ZrTiS4 (P-4m2) was studied in GGA-PBE, where its V/N equals 19.6 Å^3/atom. Within r²SCAN, triclinic BiNbO₄ (remark: without LO-TO splitting) is found to have a highest Γ-point phonon frequency of 886 cm⁻¹. Experiment gives it a highest zone-centre phonon of 900 cm⁻¹ (powder, Raman scattering at room temperature). Within GGA-PBEsol, hexagonal Li₃N (P6/mmm, #191) (-1% (0001) biaxial strain) is found to have a computed smallest direct gap of 1.300 eV. Within GGA-PBE, cubic GaP (F-43m, #216) (keeping the InP lattice) is found to have a polycrystalline longitudinal sound velocity of 4.418 km s⁻¹, a transverse sound velocity vt of the polycrystalline aggregate of 3.202 km s⁻¹ and an elastic Debye temperature θD of 345.2 K. In experiments on unstrained GaP (cubic, F-43m), the Debye temperature is 445 K (300 K). cubic SrTiO₃ (Pm-3m, #221) (+0.8% (001) biaxial strain) was studied in HSE, where its computed energy gap equals 3.19 eV. When unstrained SrTiO3 (Pm-3m) is measured, the band gap is 3.2 eV (powder, photoelectrochemical photocurrent spectrum). Within GGA-PBE, monoclinic Ni₄Hg₃Sn₃ (P2/m, #10) is found to have a near-Fermi-level density of states (DOS, window half-width ≈ 0.2 eV) of 0.503 states/eV per atom. Within LDA, tetragonal MgCd₂S₃ (I-4m2, #119) is found to have an E_f of -0.97 eV per atom. Within PET-OMat-S (machine-learned potential), ferroelectric LiTaO₃ is found to have a compression modulus of 123 GPa. Experiment gives it a bulk modulus of 126.36 GPa (trigonal, 298 K, Hill average of measured adiabatic single-crystal elastic constants). orthorhombic YEr₃V₄O₁₆ (C222, #21) was studied in PBE+U, where its a-axis length equals 6.328 angstrom, its unit-cell parameter b equals 10.13 angstrom and its lattice parameter c equals 10.13 angstrom. Within GFN1-xTB (tight binding), monoclinic Ti₄MoN₅ (C2/m, #12) (-3% (001) biaxial strain) is found to have a V/N of 9.1 Å^3/atom. NbW3S7Se (Pm) (+1.5% uniaxial strain along [010], other dimensions held) was studied in PBE+D3(BJ), where its average nearest-neighbour interatomic distance equals 2.424 angstrom, its smallest first-neighbour distance of sulfur equals 2.402 angstrom and its longest center-to-vertex distance in the S coordination polyhedron equals 2.456 angstrom. Sc3B5N8 (P3m1) was studied in LDA, where its near-Fermi-level density of states (DOS, window half-width ≈ 0.4 eV) equals 0.298 states/eV per atom.